Crystal, Space group, System, Method, Remark, Result, experiment
Pt2Si2TiZr, No. 115, "-2.4% biaxial strain in (100), no Poisson relaxation", r2SCAN+D3(BJ), without LO-TO splitting, highest Γ-point phonon frequency 396 cm⁻¹, -
Cl4SW, No. 2, at a pressure of 2 GPa, HISS, -, calculated lowest direct band-gap energy E_dir 3.038 eV, -
InLa2Te, No. 123, -, HSE06, -, ΔEf -1.14 eV/atom, -
Mo2TaW3, No. 123, -, MACE-MPA-0 (machine-learned potential), without LO-TO splitting, highest Γ-point phonon frequency 240 cm⁻¹, -
PdTe2, No. 164, -1% uniaxial strain parallel to [11-20], rev-vdW-DF2, -, volume per atom 25.7 Å3/atom, "unstrained PdTe2 (P-3m1): volume 23.90 Å³/atom (113 K, diffraction)"
Cu2Al2SeSTe2, C2, -, r²SCAN, -, average of the 4 shortest interatomic distances from the Al site 2.486 angstrom, -
Al3InSb4, No. 121, "+2% biaxial strain in (100), no Poisson relaxation", r²SCAN, without LO-TO splitting, highest Γ-point phonon frequency 313 cm⁻¹, -
Heusler GaNi2Ti, -, -, HSE12s, -, minimum optical phonon frequency ω_min at the Γ point (imaginary modes negative) 104.5 cm⁻¹, -
YSi2, P6/mmm, +0.8% uniaxial strain along [0001], PBEsol, -, DOS near EF (about ±0.2 eV) 0.578 states/eV per atom; Fermi-surface average of vF 6.998 10⁵ m/s; energy difference ΔE with respect to the unstrained lattice 0.522 meV atom⁻¹; σ_uniaxial (tensile > 0) 0.931 GPa, -
CdNi2Ga, P4/mmm, -, WC, -, ΔEf -0.24 eV/atom, -
Li2Na2STe, No. 99, -, HSE06, -, calculated band-gap energy 1.97 eV, -
OPoSr2, No. 129, -, PBEsol, -, Debye temperature from elastic constants 205.1 K, -